Relaxed structures from a DFT study of Si on Pb's site in PbZrO3 (Pbam)

They can include metastable forms and reference structures, such as a clean host or a free molecule. Learned potentials proposed many of the starting structures, and made any amorphous part.

A periodic cell (O48Pb15SiZr16, charge -2), relaxed in r2SCAN:
80
Lattice="-5.9157 0 8.2202 5.9157 0 8.2202 0 11.8259 0" pbc="T T T"
O 0.196 2.863 1.122
Zr 1.387 4.409 2.032
O -0.142 8.92 1.959
Zr -1.393 1.53 2.121
Zr -1.438 7.381 2.1
O -0.09 5.799 2.222
O -0.064 11.77 2.389
Pb 1.798 7.459 4.017
Pb 1.165 1.755 4.146
Pb -1.627 4.184 4.056
O 1.738 4.209 4.126
O -1.707 7.763 4.133
O 1.36 9.992 4.131
O -1.978 1.618 4.163
Pb -1.198 10.416 4.198
O 0.012 0.079 5.749
O 2.946 5.917 5.931
O -3.014 5.965 5.862
Zr 4.295 1.426 6.064
O 0.109 2.853 6.148
O -0.018 5.939 6.051
Zr -1.616 1.458 6.199
Zr -4.43 4.493 6.178
Zr 1.423 4.497 6.189
Zr -1.449 7.387 6.171
Zr -4.41 10.442 6.216
Zr 1.498 10.383 6.157
O -2.769 11.595 6.19
O -3.24 8.686 6.34
O 3.068 11.678 6.251
O -2.755 3.153 6.425
O 2.706 8.726 6.435
O -0.266 9.076 6.366
O 3.114 3.053 6.482
Si -5.297 1.812 8.031
O 4.888 1.114 8.147
O -1.124 1.183 8.242
Pb 1.245 1.526 8.241
Pb 4.18 4.41 8.171
O 1.659 4.687 8.246
O -4.087 4.841 8.237
O -1.775 7.139 8.231
O 4.169 7.141 8.245
Pb -4.214 7.575 8.248
Pb -1.264 10.355 8.248
O 1.099 10.713 8.218
Pb -1.789 4.414 8.258
Pb 1.782 7.477 8.257
O -4.707 10.316 8.253
Pb 4.695 10.333 8.256
O 2.832 8.83 9.973
O 0.285 2.739 10.102
O -2.736 3.142 10.147
O 3.266 3.187 10.077
O -3.156 8.715 10.148
O -0.136 8.969 10.111
O 2.931 0.117 10.222
Zr -1.553 1.459 10.284
Zr 1.44 4.485 10.316
Zr -1.424 7.393 10.273
Zr -4.389 10.428 10.303
Zr 1.568 10.416 10.27
O -0.109 5.818 10.437
O -2.849 11.735 10.405
O -3.008 5.913 10.588
O 2.851 5.998 10.601
O -0.01 11.812 10.632
Pb 1.283 1.515 12.208
Pb -1.802 4.5 12.236
O -1.303 1.874 12.332
O -1.695 7.673 12.34
O 1.423 10.067 12.327
Pb -1.098 10.32 12.33
O 1.569 4.028 12.37
Pb 1.799 7.455 12.459
O -0.014 11.818 13.986
O -0.008 5.914 14.28
Zr -1.445 7.381 14.402
O -0.247 9.033 14.497
O 0.166 2.812 14.878

A periodic cell (O48Pb15SiZr16, charge +1, atomic moments summing to 0.5 μB), relaxed in r2SCAN with forces of up to 0.11 eV/Å left:
80
Lattice="-5.9157 0 8.2202 5.9157 0 8.2202 0 11.8259 0" pbc="T T T"
O 0.459 2.501 1.367
O -0.098 8.878 1.744
O -0.126 5.699 2.127
Zr -1.407 7.316 2.071
O -0.146 11.701 2.442
Pb 1.8 7.424 4.033
O -1.224 1.891 4.088
O 1.504 4.031 4.057
O -1.655 7.671 4.103
O 1.384 10.03 4.061
Pb -1.756 4.426 4.188
Pb -1.222 10.345 4.201
Pb 1.205 1.466 4.273
O -3.073 5.946 5.816
O 2.831 5.987 5.827
O -2.877 11.808 5.842
O -0.04 11.766 5.795
O 2.86 0.089 5.98
O -0.144 5.778 6.045
Zr 4.339 1.414 6.072
Zr 1.429 4.455 6.12
Zr 1.527 10.317 6.138
Zr -1.535 1.472 6.186
Zr -4.439 4.412 6.226
Zr -1.457 7.375 6.18
Zr -4.401 10.525 6.185
O 0.298 2.703 6.335
O 3.233 3.124 6.301
O -2.632 3.186 6.263
O -3.102 8.833 6.37
O -0.132 8.944 6.372
O 2.879 8.809 6.467
O -4.584 0.169 8.218
O 4.748 1.136 8.217
O -1.171 1.17 8.218
Pb 1.259 1.516 8.216
Si -5.442 1.555 8.217
Pb 4.152 4.428 8.218
Pb -1.665 4.475 8.218
O -4.029 4.734 8.217
O 1.752 4.654 8.217
O 4.121 6.995 8.217
O -1.748 7.067 8.217
Pb 1.783 7.413 8.223
Pb -4.26 7.704 8.219
Pb 4.629 10.097 8.218
Pb -1.176 10.286 8.219
O 1.195 10.672 8.217
O 2.884 8.814 9.963
O 0.302 2.7 10.101
O 3.236 3.128 10.133
O -3.095 8.841 10.059
O -0.127 8.94 10.059
Zr -1.535 1.474 10.25
O -2.63 3.188 10.171
Zr -4.441 4.412 10.21
Zr -4.401 10.526 10.25
Zr 1.429 4.457 10.314
Zr -1.458 7.375 10.254
Zr 1.527 10.317 10.298
O 2.857 0.092 10.448
Zr 4.338 1.415 10.362
O -0.149 5.774 10.386
O -3.077 5.95 10.618
O 2.826 5.993 10.601
O -2.882 11.815 10.599
O -0.042 11.764 10.641
Pb 1.204 1.468 12.16
Pb -1.754 4.431 12.248
Pb -1.223 10.343 12.236
O -1.22 1.894 12.347
O -1.656 7.668 12.33
O 1.507 4.032 12.376
Pb 1.8 7.428 12.413
O 1.387 10.03 12.372
O -0.146 11.698 13.993
O -0.124 5.7 14.304
Zr -1.407 7.316 14.365
O -0.099 8.878 14.687
O 0.458 2.499 15.067

A periodic cell (O96Pb31SiZr32), relaxed in r2SCAN:
160
Lattice="0 11.8259 -8.2202 0 -11.8259 -8.2202 -11.8314 0 -8.2202" pbc="T T T"
Zr -10.294 -1.394 -22.616
O -8.767 -0.09 -22.322
O -11.814 0.005 -22.194
O -10.296 4.063 -20.583
O -10.504 -1.84 -20.539
Pb -10.615 1.418 -20.426
O -11.83 0.006 -18.872
O -5.942 -0.027 -18.866
O -8.919 0.04 -18.695
Zr -10.375 -7.358 -18.484
Zr -10.29 -1.48 -18.489
Zr -7.44 1.466 -18.497
Zr -10.418 4.459 -18.509
O -11.609 2.781 -18.288
O -8.688 3.09 -18.283
O -9.017 -3.056 -18.211
O -6.048 -2.885 -18.186
O -5.73 2.808 -18.25
O -11.609 -9.005 -17.835
Si -11.161 -9.991 -16.44
Pb -7.62 -7.372 -16.44
O -9.95 -6.984 -16.441
O -7.703 -4.83 -16.44
Pb -10.071 -4.404 -16.439
Pb -7.12 -1.554 -16.44
O -10.665 -1.129 -16.44
O -4.751 -1.107 -16.441
O -7.119 1.145 -16.44
Pb -10.605 1.549 -16.441
Pb -4.697 1.519 -16.441
Pb -7.706 4.381 -16.441
O -10.097 4.711 -16.44
O -7.717 7.124 -16.44
Pb -10.1 7.594 -16.44
O -10.591 10.319 -16.44
O -11.608 -9.005 -15.046
O -9.015 -3.054 -14.669
O -3.136 -3.072 -14.683
O -6.045 -2.887 -14.696
O -11.606 2.779 -14.593
O -5.728 2.806 -14.63
O -8.686 3.092 -14.597
O -2.74 3.081 -14.637
O -8.61 -8.642 -14.506
O -0.236 -2.803 -14.514
O -9.108 8.702 -14.524
Zr -7.496 -10.344 -14.419
Zr -10.374 -7.358 -14.397
Zr -4.504 -7.386 -14.379
Zr -7.35 -4.443 -14.371
Zr -10.29 -1.48 -14.391
Zr -4.401 -1.466 -14.378
Zr -7.44 1.466 -14.385
Zr -4.496 4.435 -14.395
Zr -10.418 4.459 -14.372
Zr -7.342 7.366 -14.377
O -2.93 0.001 -14.337
Zr -1.538 1.439 -14.347
O -5.996 -5.993 -14.245
O -8.92 0.042 -14.185
O -5.926 5.902 -14.243
O -8.934 -5.873 -14.022
O -3.009 -5.892 -14.009
O -5.943 -0.028 -14.016
O -8.895 5.901 -14.014
O -2.988 5.924 -14.018
Pb -10.615 1.419 -12.455
Pb -4.797 -10.328 -12.394
Pb -7.709 -7.418 -12.378
Pb -1.805 -7.366 -12.358
Pb -1.129 -1.546 -12.354
O -1.285 1.873 -12.36
Pb -10.035 7.431 -12.423
Pb -4.129 7.381 -12.369
Pb -7.129 10.412 -12.409
O -7.22 -9.991 -12.34
O -4.304 -7.751 -12.326
Pb -4.13 -4.445 -12.29
O -7.553 -4.097 -12.335
O -1.667 -4.095 -12.318
O -10.505 -1.841 -12.341
O -4.534 -1.826 -12.336
Pb -7.129 -1.414 -12.251
Pb -4.798 1.498 -12.268
O -7.221 1.834 -12.321
O -10.296 4.063 -12.298
O -4.305 4.075 -12.334
Pb -7.71 4.407 -12.283
Pb -1.806 4.46 -12.304
O -7.554 7.729 -12.325
O -4.533 10 -12.325
Pb -10.035 -4.395 -12.237
O -11.814 0.005 -10.687
O -5.926 -0.011 -10.66
O -3.008 5.933 -10.652
O -8.894 -5.926 -10.646
O -2.988 -5.902 -10.642
O -8.767 -0.09 -10.561
O -8.934 5.952 -10.639
O -0.059 -5.981 -10.363
O -5.926 -5.924 -10.419
O -2.973 0.027 -10.394
O -5.996 5.834 -10.413
O -0.048 5.885 -10.444
Zr -4.496 -7.392 -10.265
Zr -7.343 -4.46 -10.283
Zr -1.426 -4.464 -10.27
Zr -4.372 -1.462 -10.292
Zr -10.295 -1.394 -10.265
Zr -1.528 1.467 -10.281
Zr -4.505 4.439 -10.281
Zr -7.35 7.383 -10.29
Zr -1.449 7.376 -10.277
Zr -4.401 10.36 -10.282
Zr -7.497 1.481 -10.242
O -8.61 3.183 -10.155
O -9.109 -3.125 -10.137
O -6.123 -2.812 -10.06
O -5.682 2.751 -10.083
O -2.731 3.123 -10.085
O -0.238 9.024 -10.144
O -2.741 -8.746 -10.022
O -3.16 -3.099 -10.034
O -0.19 -2.825 -10.043
O -3.14 8.751 -9.979
O -0.979 -10.716 -8.22
Pb -1.725 -7.419 -8.22
O -4.174 -7.063 -8.22
O -1.799 -4.728 -8.22
Pb -4.183 -4.378 -8.22
Pb -7.098 -1.544 -8.22
Pb -1.211 -1.544 -8.22
O -4.752 -1.148 -8.22
O -7.071 1.14 -8.22
O -1.191 1.185 -8.22
Pb -4.685 1.503 -8.221
Pb -1.75 4.389 -8.221
O -4.143 4.707 -8.22
O -1.749 7.044 -8.22
Pb -4.199 7.474 -8.219
Pb -1.209 10.256 -8.219
O -3.159 -3.098 -6.407
O -6.122 -2.812 -6.381
O -0.188 -2.826 -6.397
O -5.68 2.75 -6.359
O -2.729 3.124 -6.355
Zr -1.425 -4.464 -6.17
Zr -1.528 1.467 -6.16
Zr -1.449 7.376 -6.163
O -0.058 -5.981 -6.078
Zr -4.371 -1.462 -6.148
O -2.972 0.027 -6.046
O -0.049 5.883 -5.996
O -5.926 -0.011 -5.78
O 0.001 0.005 -5.788
O -1.667 -4.095 -4.123
Pb -1.13 -1.545 -4.086
O -1.285 1.874 -4.08
O -2.929 0 -2.103
Zr -1.538 1.439 -2.093

A periodic cell (O96Pb31SiZr32, charge +2), relaxed in r2SCAN:
160
Lattice="0 11.8259 -8.2202 0 -11.8259 -8.2202 -11.8314 0 -8.2202" pbc="T T T"
Zr -10.386 -1.318 -22.56
O -8.855 0.021 -22.293
O -10.469 -1.782 -20.591
O -10.347 4.059 -20.6
Pb -10.629 1.451 -20.416
O -6.006 -0.024 -18.878
O -8.968 0.095 -18.685
Zr -10.306 -1.46 -18.491
Zr -4.466 -1.455 -18.525
Zr -7.459 1.496 -18.5
Zr -10.437 4.47 -18.515
Zr -10.369 -7.43 -18.444
O -11.608 2.768 -18.293
O -5.706 2.82 -18.27
O -8.673 3.16 -18.35
O -9.038 -3.031 -18.213
O -6.056 -2.886 -18.195
O -11.34 -9.367 -17.798
Si -11.403 -10.332 -16.441
Pb -7.565 -7.361 -16.445
O -9.981 -7.008 -16.44
O -7.727 -4.804 -16.44
Pb -10.083 -4.409 -16.441
Pb -7.139 -1.529 -16.441
O -10.662 -1.109 -16.439
O -4.779 -1.053 -16.44
O -7.128 1.2 -16.44
O -1.228 1.173 -16.44
Pb -4.726 1.526 -16.441
Pb -10.608 1.574 -16.441
Pb -7.708 4.421 -16.44
O -10.105 4.652 -16.441
O -7.704 7.039 -16.44
Pb -10.187 7.552 -16.44
O -11.34 -9.369 -15.081
O -3.037 -2.92 -14.761
O -9.075 8.932 -14.801
O -9.037 -3.031 -14.667
O -6.053 -2.886 -14.685
O -11.605 2.768 -14.587
O -5.708 2.822 -14.611
O -8.57 -8.593 -14.506
O -8.672 3.16 -14.528
O -2.678 3.184 -14.549
Zr -7.487 -10.329 -14.401
Zr -10.368 -7.43 -14.436
Zr -4.506 -7.338 -14.379
Zr -7.375 -4.423 -14.365
Zr -10.302 -1.46 -14.386
Zr -4.465 -1.455 -14.357
Zr -7.459 1.495 -14.382
Zr -10.436 4.472 -14.367
Zr -4.519 4.476 -14.387
Zr -7.396 7.407 -14.401
Zr -1.63 1.436 -14.278
O -6.052 -5.982 -14.232
O -8.969 0.099 -14.196
O -3.078 0.101 -14.223
O -5.967 5.936 -14.248
O -3.049 -5.775 -14.067
O -9.025 -5.853 -14.033
O -6.003 -0.019 -14
O -8.99 6.005 -14.017
O -3.022 5.994 -14.017
O -0.165 -0.042 -13.896
Pb -10.628 1.451 -12.465
Pb -4.801 -10.305 -12.38
Pb -7.699 -7.427 -12.365
Pb -4.149 7.371 -12.391
Pb -7.185 10.437 -12.43
O -7.221 -9.93 -12.332
O -4.327 -7.674 -12.327
Pb -1.799 -7.351 -12.335
Pb -10.075 -4.474 -12.345
Pb -4.15 -4.453 -12.268
O -7.643 -4.051 -12.324
O -1.61 -4.074 -12.342
O -10.469 -1.777 -12.285
O -4.571 -1.827 -12.333
Pb -4.8 1.518 -12.285
O -7.221 1.894 -12.33
O -1.307 1.94 -12.333
O -10.344 4.06 -12.281
O -4.328 4.153 -12.333
Pb -7.701 4.387 -12.293
Pb -1.8 4.476 -12.33
Pb -10.075 7.35 -12.316
O -7.641 7.773 -12.337
O -4.567 9.995 -12.328
Pb -7.178 -1.394 -12.229
Pb -1.278 -1.43 -12.189
O -5.941 0.021 -10.656
O -0.06 -0.014 -10.661
O -8.993 -5.823 -10.647
O -3.022 -5.833 -10.643
O -8.852 0.018 -10.586
O -9.024 5.973 -10.625
O -3.05 6.052 -10.59
O -2.959 0.028 -10.475
O -0.117 -6.08 -10.355
O -5.971 -5.893 -10.416
O -6.05 5.844 -10.424
O -0.087 5.889 -10.414
Zr -4.518 -7.35 -10.274
Zr -1.417 -4.47 -10.281
Zr -7.398 -4.419 -10.258
Zr -4.399 -1.446 -10.272
Zr -10.384 -1.315 -10.315
Zr -7.486 1.497 -10.26
Zr -1.558 1.521 -10.259
Zr -4.508 4.486 -10.282
Zr -7.376 7.4 -10.297
Zr -1.421 7.431 -10.273
O -8.57 3.231 -10.158
O -2.675 -8.64 -10.11
O -0.184 -2.825 -10.064
O -5.684 2.803 -10.058
O -2.753 3.167 -10.078
O -3.124 -3.053 -10.035
O -6.132 -2.804 -10.043
O -9.078 -2.894 -9.862
O -3.036 8.906 -9.896
O -0.103 9.027 -9.807
Pb -1.751 -7.372 -8.22
O -4.12 -7.06 -8.22
O -1.779 -4.766 -8.22
Pb -4.174 -4.335 -8.22
Pb -7.202 -1.551 -8.216
Pb -1.218 -1.525 -8.218
O -4.711 -1.129 -8.221
O -10.665 0.012 -8.221
O -7.137 1.215 -8.221
O -1.213 1.186 -8.221
Pb -4.724 1.562 -8.219
Pb -1.746 4.482 -8.219
O -4.165 4.772 -8.22
O -1.776 7.04 -8.22
Pb -4.17 7.455 -8.224
Pb -1.52 10.195 -8.224
O -0.102 9.025 -6.634
O -3.123 -3.054 -6.408
O -6.129 -2.806 -6.4
O -0.181 -2.824 -6.373
O -5.68 2.8 -6.38
O -2.749 3.169 -6.361
Zr -1.416 -4.471 -6.16
Zr -4.398 -1.445 -6.168
Zr -1.557 1.518 -6.182
Zr -1.423 7.434 -6.167
O -0.116 -6.08 -6.081
O -2.961 0.03 -5.969
O -0.087 5.89 -6.028
O -5.944 0.017 -5.786
O -0.057 -0.012 -5.781
Pb -1.266 -1.437 -4.249
O -1.61 -4.075 -4.098
O -1.308 1.939 -4.107
O -0.162 -0.04 -2.542
O -3.08 0.101 -2.212
Zr -1.631 1.433 -2.162

A periodic cell (O96Pb31SiZr32, charge -2), relaxed in r2SCAN:
160
Lattice="0 11.8259 -8.2202 0 -11.8259 -8.2202 -11.8314 0 -8.2202" pbc="T T T"
O -8.763 -0.086 -22.332
O -10.509 -1.801 -20.562
O -10.262 4.037 -20.574
Pb -10.6 1.419 -20.43
O -5.923 -0.044 -18.865
O -8.901 0.038 -18.673
Zr -10.353 -7.369 -18.473
Zr -10.267 -1.475 -18.502
Zr -7.411 1.462 -18.496
Zr -10.406 4.469 -18.501
O -9.032 -3.084 -18.267
O -11.581 2.763 -18.287
O -6.057 -2.864 -18.165
O -5.708 2.81 -18.238
O -8.684 3.051 -18.237
O -11.571 -9.043 -17.826
Si -11.229 -10.054 -16.43
Pb -7.636 -7.392 -16.438
O -9.963 -6.966 -16.434
O -7.713 -4.785 -16.431
Pb -10.073 -4.405 -16.434
Pb -7.107 -1.539 -16.429
O -10.631 -1.156 -16.433
O -4.762 -1.107 -16.432
O -7.08 1.129 -16.434
Pb -4.678 1.549 -16.429
Pb -10.55 1.58 -16.43
Pb -7.71 4.367 -16.431
O -10.097 4.675 -16.434
O -7.686 7.231 -16.431
Pb -10.031 7.63 -16.428
O -11.574 -9.041 -15.036
O -6.061 -2.858 -14.694
O -8.64 -8.698 -14.565
O -9.035 -3.086 -14.594
O -11.594 2.777 -14.599
O -5.712 2.813 -14.627
O -8.69 3.045 -14.637
O -2.743 3.097 -14.627
Zr -10.336 10.469 -14.566
O -3.228 -3.204 -14.462
Zr -7.494 -10.348 -14.4
Zr -10.349 -7.366 -14.393
Zr -4.478 -7.385 -14.366
Zr -7.341 -4.441 -14.369
Zr -10.268 -1.476 -14.366
Zr -4.367 -1.466 -14.388
Zr -7.412 1.462 -14.368
Zr -10.405 4.462 -14.361
Zr -4.48 4.46 -14.376
Zr -7.325 7.386 -14.356
O -5.894 -5.915 -14.283
Zr -1.565 1.466 -14.305
O -5.916 5.898 -14.252
O -9.115 8.617 -14.315
O -8.898 0.034 -14.192
O -2.986 0.062 -14.208
O -8.842 -5.957 -14.047
O -2.93 -5.957 -14
O -11.824 -0.006 -13.992
O -5.923 -0.044 -14.001
O -0.018 0.013 -13.956
O -8.834 5.836 -14.032
O -2.938 5.897 -14.028
Pb -10.071 7.582 -12.481
Pb -7.112 10.396 -12.451
Pb -4.765 -10.338 -12.382
Pb -4.116 -4.367 -12.383
Pb -10.587 1.389 -12.408
O -7.213 -10.01 -12.331
O -4.299 -7.748 -12.321
Pb -7.708 -7.337 -12.34
Pb -1.772 -7.292 -12.341
O -7.458 -4.161 -12.346
O -1.568 -4.151 -12.324
O -10.512 -1.801 -12.306
O -4.561 -1.828 -12.337
Pb -1.084 -1.491 -12.315
Pb -4.764 1.476 -12.265
O -7.217 1.818 -12.315
O -1.26 1.897 -12.335
O -10.26 4.043 -12.292
O -4.29 4.076 -12.324
Pb -7.713 4.493 -12.299
Pb -1.773 4.533 -12.3
Pb -4.122 7.476 -12.274
O -7.458 7.657 -12.297
O -4.554 9.995 -12.31
Pb -10.07 -4.242 -12.169
Pb -7.106 -1.433 -12.21
O -8.837 -5.989 -10.622
O -2.945 -5.923 -10.622
O -5.889 -0.005 -10.62
O -0.002 -0.017 -10.648
O -8.843 5.869 -10.594
O -2.927 5.867 -10.641
O -8.78 -0.076 -10.54
O -2.93 0.018 -10.474
O -5.929 -5.936 -10.397
O -5.898 5.907 -10.363
O -0.031 5.886 -10.407
Zr -4.48 -7.364 -10.268
O -0.038 -5.996 -10.316
Zr -1.409 -4.467 -10.279
Zr -7.326 -4.436 -10.288
O -9.116 -3.209 -10.33
Zr -4.338 -1.463 -10.278
Zr -1.514 1.481 -10.26
Zr -4.48 4.443 -10.28
Zr -7.34 7.387 -10.275
Zr -4.37 10.361 -10.261
Zr -7.494 1.474 -10.248
Zr -1.432 7.406 -10.238
O -3.225 8.623 -10.176
O -3.125 -3.11 -10.074
O -6.097 -2.803 -10.092
Zr -10.339 -1.364 -10.079
O -8.639 3.128 -10.087
O -0.118 8.959 -10.067
O -2.74 -8.727 -10.022
O -0.168 -2.828 -10.041
O -5.689 2.786 -10.047
O -2.752 3.085 -10.027
O -1.096 -10.623 -8.212
Pb -1.721 -7.391 -8.209
O -4.156 -7.046 -8.213
O -1.786 -4.71 -8.212
Pb -4.152 -4.356 -8.211
O -9.567 -1.802 -8.213
Pb -7.128 -1.489 -8.211
Pb -1.168 -1.547 -8.218
O -4.551 -1.202 -8.213
O -7.076 1.156 -8.213
O -1.179 1.156 -8.213
Pb -4.697 1.53 -8.217
Pb -1.74 4.425 -8.215
O -4.121 4.759 -8.213
O -1.823 7.005 -8.211
Pb -4.241 7.427 -8.215
Pb -1.073 10.396 -8.21
O -0.174 -2.822 -6.384
O -5.685 2.781 -6.378
O -2.751 3.088 -6.392
O -0.112 8.957 -6.363
O -3.134 -3.116 -6.346
O -6.101 -2.8 -6.326
Zr -1.508 1.486 -6.161
Zr -1.427 7.404 -6.187
O -0.032 -5.989 -6.112
Zr -1.409 -4.466 -6.148
Zr -4.336 -1.456 -6.15
O -2.922 0.015 -5.955
O -0.027 5.888 -6.016
O -5.884 -0.004 -5.803
O -1.571 -4.152 -4.103
Pb -1.086 -1.496 -4.114
O -1.261 1.903 -4.089
O -0.007 0.023 -2.479
O -2.971 0.052 -2.203
Zr -1.563 1.468 -2.118

A periodic cell (O96Pb31SiZr32, charge -1, atomic moments summing to 0.6 μB), relaxed in r2SCAN:
160
Lattice="0 11.8259 -8.2202 0 -11.8259 -8.2202 -11.8314 0 -8.2202" pbc="T T T"
O -8.765 -0.093 -22.328
O -11.83 0.017 -22.183
O -10.526 -1.82 -20.555
O -10.279 4.041 -20.585
Pb -10.608 1.433 -20.437
O -5.903 -0.005 -18.873
O -8.899 0.032 -18.676
Zr -10.359 -7.36 -18.48
Zr -10.279 -1.474 -18.498
Zr -7.426 1.464 -18.505
Zr -10.409 4.471 -18.508
O -9.042 -3.081 -18.261
O -11.601 2.782 -18.287
O -8.683 3.071 -18.265
O -6.08 -2.841 -18.201
O -5.726 2.83 -18.237
O -11.579 -9.036 -17.841
Si -11.224 -10.041 -16.442
Pb -7.63 -7.4 -16.441
O -9.963 -6.972 -16.441
O -7.713 -4.788 -16.44
Pb -10.079 -4.404 -16.441
Pb -7.122 -1.539 -16.44
O -10.649 -1.143 -16.441
O -4.762 -1.116 -16.44
O -7.099 1.14 -16.441
Pb -4.707 1.546 -16.441
Pb -10.581 1.575 -16.44
Pb -7.717 4.381 -16.441
O -10.097 4.674 -16.441
O -7.709 7.246 -16.44
Pb -10.09 7.682 -16.437
O -11.578 -9.037 -15.042
O -6.08 -2.841 -14.68
O -8.634 -8.685 -14.556
O -9.042 -3.081 -14.621
O -11.606 2.789 -14.603
O -5.725 2.828 -14.645
O -8.683 3.071 -14.617
O -2.74 3.102 -14.609
O -3.204 -3.164 -14.522
Zr -10.323 10.461 -14.463
Zr -7.492 -10.351 -14.408
Zr -10.358 -7.36 -14.402
Zr -4.491 -7.385 -14.377
Zr -7.343 -4.443 -14.38
Zr -10.278 -1.474 -14.383
Zr -4.391 -1.47 -14.389
Zr -7.426 1.464 -14.376
Zr -10.408 4.469 -14.372
Zr -4.491 4.462 -14.384
Zr -7.344 7.386 -14.368
O -5.912 -5.919 -14.274
O -2.94 0.015 -14.284
Zr -1.557 1.465 -14.324
O -5.92 5.917 -14.261
O -9.132 8.641 -14.339
O -8.896 0.029 -14.204
O -8.871 -5.932 -14.042
O -2.949 -5.928 -14.005
O -11.829 0.006 -14.009
O -5.905 -0.008 -14.008
O -8.847 5.857 -14.015
O -2.96 5.921 -14.01
Pb -10.045 7.513 -12.455
Pb -4.787 -10.351 -12.375
Pb -7.703 -7.362 -12.363
Pb -4.125 -4.394 -12.373
O -7.488 -4.129 -12.354
Pb -10.604 1.422 -12.436
Pb -7.101 10.363 -12.434
O -7.214 -9.99 -12.342
O -4.312 -7.738 -12.331
Pb -1.792 -7.311 -12.348
O -1.583 -4.109 -12.333
O -10.525 -1.818 -12.326
O -4.564 -1.814 -12.338
Pb -1.124 -1.49 -12.296
Pb -4.787 1.474 -12.287
O -7.216 1.836 -12.319
O -1.262 1.892 -12.346
O -10.279 4.043 -12.296
O -4.312 4.087 -12.331
Pb -7.703 4.462 -12.296
Pb -1.792 4.514 -12.311
Pb -4.125 7.43 -12.295
O -7.486 7.696 -12.306
O -4.563 10.012 -12.323
Pb -10.047 -4.304 -12.204
Pb -7.106 -1.461 -12.229
O -2.961 -5.904 -10.651
O -11.826 0.026 -10.711
O -0.002 0.002 -10.652
O -2.953 5.899 -10.659
O -8.849 -5.968 -10.645
O -8.77 -0.091 -10.556
O -5.894 0.018 -10.638
O -8.872 5.896 -10.619
O -2.937 0.008 -10.454
O -5.924 -5.909 -10.4
O -5.916 5.904 -10.386
O -0.024 5.903 -10.423
Zr -4.493 -7.362 -10.278
O -0.049 -5.989 -10.338
Zr -1.418 -4.46 -10.283
Zr -7.346 -4.438 -10.292
O -9.133 -3.182 -10.32
Zr -4.364 -1.459 -10.28
Zr -7.494 1.473 -10.253
Zr -1.529 1.482 -10.271
Zr -4.493 4.441 -10.284
Zr -7.343 7.383 -10.28
Zr -1.432 7.397 -10.26
Zr -4.391 10.356 -10.272
Zr -10.329 -1.363 -10.189
O -2.742 -8.724 -10.053
O -3.148 -3.104 -10.064
O -6.133 -2.782 -10.101
O -8.634 3.142 -10.106
O -3.203 8.664 -10.134
O -0.193 -2.811 -10.045
O -5.71 2.796 -10.033
O -2.754 3.105 -10.045
O -0.176 9.008 -10.027
O -1.093 -10.616 -8.221
Pb -1.723 -7.398 -8.221
O -4.15 -7.043 -8.221
O -1.798 -4.727 -8.221
Pb -4.165 -4.371 -8.221
O -9.853 -1.74 -8.217
Pb -7.165 -1.519 -8.22
Pb -1.197 -1.531 -8.221
O -4.66 -1.18 -8.221
O -7.09 1.126 -8.221
O -1.184 1.173 -8.222
Pb -4.711 1.516 -8.221
Pb -1.743 4.425 -8.22
O -4.121 4.775 -8.221
O -1.815 7.034 -8.221
Pb -4.215 7.43 -8.219
Pb -1.237 10.351 -8.224
O -3.149 -3.105 -6.378
O -0.194 -2.81 -6.393
O -5.709 2.797 -6.409
O -2.755 3.104 -6.399
O -0.174 9.009 -6.426
O -6.134 -2.78 -6.337
Zr -1.417 -4.461 -6.16
Zr -4.362 -1.458 -6.162
Zr -1.527 1.484 -6.17
Zr -1.429 7.399 -6.182
O -0.048 -5.988 -6.104
O -2.933 0.006 -5.99
O -0.019 5.908 -6.018
O -5.891 0.019 -5.803
O -1.587 -4.11 -4.109
Pb -1.122 -1.493 -4.147
O -1.267 1.896 -4.098
O -2.934 0.011 -2.151
Zr -1.558 1.467 -2.119
